DFT results

cubic diamond (C)
functional: revTPSS
remark: without LO-TO splitting
top zone-centre optical mode: 1299 cm⁻¹
observed: highest zone-centre phonon 1332 cm⁻¹ (diamond, single crystal, T2g, Raman)

TiTaCSi [R3m, #160]
functional: PET-OMat-S (machine-learned potential)
elastic constant C44: 20.94 GPa
Poisson's ratio (Voigt–Reuss–Hill average): 0.389
longitudinal sound velocity v_l (polycrystalline): 5.275 km s⁻¹
polycrystalline transverse sound velocity: 2.252 km s⁻¹
elastic-constant Debye temperature T_D: 317.5 K

InAlB2N4 [Pm], +3% biaxial strain in the (010) plane, other dimensions held
functional: PBE
remark: doubtful: the gap is so narrow that the bands may be inverted
CBM effective mass: 0.18 m0

Ga5P4As [R3m], -1.6% uniaxial strain along [1-100]
functional: PBEsol
cell volume per atom: 20.4 Å3/atom

NbV intermetallic [Pm-3m, #221]
functional: LDA
remark: without LO-TO splitting
top zone-centre optical mode: 247 cm⁻¹

manganese platinum cobalt antimonide (Mn3PtCo2Sb3) [P3m1, #156]
functional: PBEsol
density of states within about 0.2 eV of the Fermi energy: 0.436 states/eV per atom
degree of spin polarisation around E_F: 81.95 %
maximum spin magnetic moment on a single atom: 3.441 Bohr magnetons

Cr6PGe5 [R32]
functional: PBEsol
density of states within about 0.4 eV of the Fermi energy: 0.842 states/eV per atom

lithium indium chloride (LiInCl4) [R-3m, #166], pressurized to 2 GPa
functional: HSE06@PBE
theoretical minimum direct band gap: 3.902 eV

zinc bismuth oxide (ZnBi2O6) [P42/mnm, #136], under biaxial strain of +3% in the (001) plane
functional: PET-OMat-S (machine-learned potential)
strain energy E_s: 12.38 meV atom⁻¹
mean biaxial stress (tension positive): 4.732 GPa

lithium iron oxide (Li2FeO3) [Cmc21, #36], under biaxial strain of +2% in the (100) plane
functional: PBEsol0
theoretical E_gap: 2.97 eV

SnGeSi2O8 [Pmmm], +2.4% uniaxial strain along [010]
functional: HSE06@PBE
theoretical E_gap: 4.10 eV

MnFePd3Ni3 intermetallic [Pmm2, #25]
functional: revPBE
density of states within about 0.2 eV of the Fermi energy: 0.690 states/eV per atom
degree of spin polarisation around E_F: -38.84 %
maximum spin magnetic moment on a single atom: 3.547 Bohr magnetons

zinc tin oxide (ZnSnO2) [P4mm, #99]
functional: LDA
CBM effective mass: 0.47 m0

M'-type YTaO4, ε_[001] = +2%, uniaxial
functional: PBEsol
unit-cell parameter a: 5.085 Å
b lattice parameter: 5.384 Å
c-axis length: 5.392 Å
theoretical density: 7.571 g cm⁻³
average nearest-neighbour interatomic distance: 1.984 Å
d_min(Y–first shell): 2.297 Å
observed: YTaO4 (M' monoclinic, P2/c): density 7.55 g/cm³ (lightly doped phosphor); YTaO4 (P2/c): a = 5.11, c = 5.292 Å (XRD, on the paper's own axes)

NbW3S2Se6 [P3m1, #156], under biaxial strain of +2.4% in the (0001) plane
functional: rev-vdW-DF2
cell volume per atom: 20.9 Å3/atom

nickel zirconium titanium oxide (Ni2ZrTiO6) [R3, #146]
functional: rigid-ion Morse (force field)
elastic constant C44: 57.19 GPa
Poisson's ratio (Voigt–Reuss–Hill average): 0.304
longitudinal sound velocity v_l (polycrystalline): 7.034 km s⁻¹
polycrystalline transverse sound velocity: 3.734 km s⁻¹
elastic-constant Debye temperature T_D: 557.9 K